Computed values

In2Al2AsSb3 (Pmm2), -1.6% biaxial strain in the (100) plane
functional: DFT (PBE)
electron effective mass: 0.06 electron masses

NaSn2 (Fmmm, no. 69)
functional: LAK
density of states within about 0.2 eV of the Fermi level: 0.400 states/eV per atom
mean Fermi velocity: 9.936 10⁵ m/s

Ga7CCl12 (R-3, no. 148)
functional: PET-MAD-S 1.6 (machine-learned potential)
shear modulus (Hill average): 16.80 GPa
Young's modulus (Hill average): 43.31 GPa
elastic constant C11: 59.14 GPa
elastic constant C12: 21.73 GPa
elastic constant C13: 18.23 GPa
elastic constant C33: 73.45 GPa

Ni4B3 (C2/c, no. 15), +2% biaxial strain parallel to (001), zero out-of-plane strain
functional: DFT (PBEsol)
density of states within about 0.4 eV of the Fermi level: 0.433 states/eV per atom

GaTe, two-dimensional structure
functional: HSEsol
electron affinity: 3.59 eV

Cr3GaB4 (Pmmm)
functional: r2SCAN meta-GGA
computed band gap: 0.00 eV

ZrPtS4 (P2/m, no. 10), +6.75% shear, axes [010] and [001]
functional: PBE+D3(BJ)
computed smallest direct gap: 0.819 eV

α-WP2, under uniaxial strain of +1.6% in the [010] direction, other dimensions fixed
functional: DFT (PBE)
computed band gap: 0.00 eV
observed: unstrained WP2 (Cmc21): band gap 0 eV (a metal, no gap)

PdSe (P4_2/m, no. 84)
functional: DFT-LDA
density of states within about 0.4 eV of the Fermi level: 0.235 states/eV per atom

Fe2PtNi (Cmmm, no. 65)
functional: DFT-LDA
density of states within about 0.2 eV of the Fermi level: 0.701 states/eV per atom
mean Fermi velocity: 3.775 10⁵ m/s
spin polarisation near the Fermi level: -24.07 %
largest spin moment on one atom: 2.563 μB

B4Si (R-3m)
functional: r2SCAN+SOC
formation energy: 0.28 eV per atom
observed: formation enthalpy -86.56 kJ/mol (298 K)

Sn3Ge4Se4Te3 (R3m, no. 160), (0001)-plane biaxial strain: +0.8%
functional: SevenNet-0 (machine-learned potential)
energy relative to the unstrained cell: 0.747 meV/atom
mean in-plane stress, positive in tension: 0.527 GPa

Li2SnMoO6 (R-3, no. 148)
functional: PET-OMAD-S (machine-learned potential)
volume: 10.5 Å³ per atom

NaScF4 (R-3m, no. 166)
functional: HSE06 hybrid DFT
computed band gap: 8.65 eV

zinc-blende SnC, +1.6% uniaxial deformation along [110]
functional: PET-MAD-S 1.6 (machine-learned potential)
volume: 16.2 Å³ per atom

SiCO4 (C2, no. 5)
functional: MACE-MPA-0+D3(BJ) (machine-learned potential)
volume: 13.7 Å³ per atom

ZrCrN2 (P4/mmm, no. 123), (001)-plane biaxial strain: +1.5%
functional: PET-OMat-S (machine-learned potential)
energy relative to the unstrained cell: 6.435 meV/atom
mean in-plane stress, positive in tension: 5.993 GPa

Cs2SeBr6 (Fm-3m, no. 225), under uniaxial strain of +2.4% in the [111] direction, other dimensions fixed
functional: DFT (PBEsol)
mean distance to the nearest neighbour: 2.846 Å
shortest distance from Br to its first shell of neighbours: 2.580 Å
longest distance from Br to its first shell of neighbours: 2.580 Å

Co2NF (P-4m2, no. 115)
functional: DFT (PBEsol)
elastic constant C33: 332.2 GPa
elastic constant C44: 5.12 GPa
Poisson's ratio (Hill average): 0.427

CoNi4Si10 (R-3m, no. 166)
functional: LAK
remark: doubtful: it includes the strain energy of another functional's geometry
formation energy: -0.20 eV per atom

LaCu (Pm-3m, no. 221)
functional: vdW-DF-C09
formation energy: 0.00 eV per atom

Ta2CrMoP4 (P3m1)
functional: r2SCAN meta-GGA
density: 9.025 g/cm³
mean distance to the nearest neighbour: 2.438 Å
lattice constant a: 3.252 Å
lattice constant c: 12.73 Å
mean distance from the Cr site to its 6 nearest neighbours: 2.343 Å

CeAgSb2 (P4/nmm)
functional: DFT (PBEsol)
magnetic moment: 0.13 μB per atom
observed: saturation moment per atom 0.1 μB (tetragonal ZrCuSi2 type, single crystal, 2 K, SQUID magnetometry)

WV3Se4Te4 (P3m1, no. 156)
functional: HSE06 hybrid DFT
magnetic moment: 0.26 μB per atom